{"formula": "CrB-type nickel monoboride", "xc": "r2SCAN+rVV10+SOC", "mean density of states in a window of roughly ±0.2 eV centred on EF [states/eV per atom]": 0.264, "average Fermi velocity [10⁵ m/s]": 5.055}
{"formula": "Mg2SiTe4", "sg": "I-42m, #121", "xc": "r2SCAN+D4", "me* [m0]": 0.63}
{"formula": "In3GaAsN2Sb", "sg": "Cm, #8", "xc": "HSE", "mean density of states in a window of roughly ±0.4 eV centred on EF [states/eV per atom]": 0.117}
{"formula": "In2AlN2As", "sg": "P3m1, #156", "case": "using the In2AlN2P cell parameters", "xc": "PET-OMat-S (machine-learned potential)", "frequency of the lowest Γ-point optical mode (negative values denote imaginary frequencies) [cm-1]": 18.51}
{"formula": "BeMg3Te4", "sg": "I-42m", "xc": "MACE-MPA-0 (machine-learned potential)", "V/N [Å³/atom]": 31.1}
{"formula": "SiSn", "sg": "P6_3mc, #186", "case": "biaxially strained by +1% in the (0001) plane", "xc": "HSE", "V/N [Å³/atom]": 27.5}
{"formula": "L12 Pt3Ni", "sg": "Pm-3m", "xc": "GGA-PBEsol", "V/N [Å³/atom]": 14.0}
{"formula": "Ta3VW2C3", "sg": "P3m1, #156", "xc": "HISS", "mean density of states in a window of roughly ±0.2 eV centred on EF [states/eV per atom]": 0.278}
{"formula": "Al2Se2Te", "sg": "I4_1md, #109", "xc": "DFT-LDA", "⟨ε∞⟩": 6.025, "orientationally averaged refractive index in the long-wavelength limit": 2.454, "birefringence (ne − no)": -0.086}
{"formula": "Bi3SbS3Te3", "sg": "Pm, #6", "case": "-2.4% uniaxial deformation along [010]", "xc": "ωB97X", "calculated Eg [eV]": 4.82}
{"formula": "CrB-type NbB", "sg": "Cmcm", "case": "-0.8% biaxial strain in the (001) plane", "measured": "unstrained NbB (Cmcm): volume 11.39 Å³/atom (diffraction)", "xc": "OFR2", "V/N [Å³/atom]": 11.2}
{"formula": "Zr2MoC2N", "sg": "P-3m1, #164", "xc": "r²SCAN", "mean density of states in a window of roughly ±0.2 eV centred on EF [states/eV per atom]": 0.314, "Drude plasma energy ħω_p averaged over directions [eV]": 3.628, "in-plane Drude plasma frequency [eV]": 4.110, "c-axis unscreened plasma energy [eV]": 2.386, "orientation-averaged ρλ product [10⁻¹⁶ Ω m²]": 16.49, "basal-plane resistivity scaling figure of merit (ρ0λ) [10⁻¹⁶ Ω m²]": 13.24}